Calculated properties

At the HISS level, a neutral O monovacancy (V$_\text{O}$) (site 3 of 4) in silver arsenate (Ag$_3$AsO$_4$) [P-1] (32-atom cell) shows a computed maximum bandgap in the neighbourhood of the Fermi energy of 2.647 eV and a computed highest occupied to lowest unoccupied eigenvalue gap of 2.647 eV. Experimentally, undoped Ag3AsO4 (P-43n) has a band gap of 1.55 eV (powder, diffuse reflectance).
According to HISS, Ga$_3$Al$_5$N$_4$P$_4$ [Pm] has a computed maximum bandgap in the neighbourhood of the Fermi energy of 1.055 eV and a computed highest occupied to lowest unoccupied eigenvalue gap of 1.055 eV.
According to N12-SX, MgPb$_4$S$_5$ [Immm] has a computed maximum bandgap in the neighbourhood of the Fermi energy of 1.090 eV and a computed highest occupied to lowest unoccupied eigenvalue gap of 1.090 eV.
At the RS-DDH level, substitutional Au on the Fe site (Au$_\text{Fe}$) in Cs$_4$FeO$_3$ [P-1] (1 in 4) shows a computed maximum bandgap in the neighbourhood of the Fermi energy of 2.271 eV, a computed highest occupied to lowest unoccupied eigenvalue gap of 2.271 eV, a total spin moment per cell of 11 Bohr magnetons and a largest local magnetic moment (spin contribution) of 3.568 Bohr magnetons.